[DFT (PBEsol)] Ta₂MoWC₃ (R3m, no. 160): E_f = -0.27 eV/atom
[SevenNet-0 (machine-learned potential)] YPd₅Sb (P4/mmm, no. 123): C44 = 35.12 GPa, isotropic Poisson ratio (VRH) = 0.404, longitudinal wave speed c_L in a polycrystal = 4.213 km s⁻¹, shear sound speed (polycrystalline) = 1.690 km s⁻¹, Θ_D (elastic) = 214.3 K
[DFT (r2SCAN)] Mg2Zn4SeTe5 (P3m1): V/N = 29.2 Å³/atom
[DFT (r2SCAN)] ScHf2Rh3 (P4/mmm): a = 3.168 angstrom, c = 10.19 angstrom, mass density = 11.54 g/cm3, average nearest-neighbour interatomic distance = 2.794 angstrom
[hybrid DFT (HSE06)] BaYAgSe3 (Cmcm): V/N = 27.2 Å³/atom; vs experiment: volume 26.36 Å³/atom (diffraction)
[DFT (r2SCAN)] Sn2Ge4SeTe5 (P3m1): effective mass of electrons = 0.25 m_e
[optB88-vdW] WC-type osmium monoboride: electronic density of states near the Fermi level (within about 0.2 eV) = 0.280 states/eV per atom, mean magnitude of the group velocity on the Fermi surface = 7.047 10⁵ m/s, direction-averaged ω_p = 6.238 eV, Drude plasma frequency for light polarized in the basal plane = 6.839 eV, c-axis Drude plasma frequency = 4.814 eV, orientation-averaged ρλ product = 10.17 10⁻¹⁶ Ω m²
[DFT (r2SCAN)] ordered Na₀.₅Li₀.₅AlO₂ (R3̄m, no. 166), 1 + 1 superlattice: effective mass of electrons = 0.53 m_e